Calculations on monoclinic BiCdIn3 (space group P21/m) with DFT-LDA yield a computed bandgap of 0.0 eV. With EAM (force field), we obtain for orthorhombic CuCo3Zr8 (space group C222) (-0.5% (010) biaxial strain) a strain energy E_s of 0.573 meV per atom and an average in-plane stress (σ_xx + σ_yy)/2 (tensile > 0) of -1.021 GPa. With GW (G₀W₀@HSE06), we obtain for tetragonal CuBaSeF (space group P4/nmm) a computed smallest direct gap of 2.846 eV. As measured, CuBaSeF (P4/nmm) has a band gap of 3.0 eV (298 K, bulk sample, undoped). Calculations on orthorhombic Cu7Pt5 (space group Cmmm) with EAM (force field) yield a Voigt–Reuss–Hill shear modulus of 46.12 GPa, a Young's modulus E in the Hill approximation of 127.0 GPa, a ν (Hill average) of 0.377, a longitudinal sound speed in the polycrystalline material of 3.871 km/s, a transverse acoustic velocity v_T in polycrystalline form of 1.718 km/s and a Debye temperature from elastic constants of 248.2 K. Calculations on monoclinic NiCo2Ti3 (space group C2/c) (uniaxial strain ∥ [001]: -0.75%) with vdW-DF yield a computed bandgap of 0.0 eV. Calculations on zircon-type hafnium silicate (uniaxial strain ∥ [110]: -1.5%) with r2SCAN meta-GGA yield an atomic volume of 11 Å³ per atom. As measured, unstrained HfSiO4 (I41/amd) has a volume of 10.73 Å³/atom (diffraction). Calculations on Hf2SnTe6 (space group C2/m) with r²SCAN+D3(BJ) yield a formation energy of -0.7 eV/atom. Calculations on rhombohedral WHfS3Se (space group R3m) with r²SCAN+D3(BJ) yield a formation energy of -1.2 eV/atom.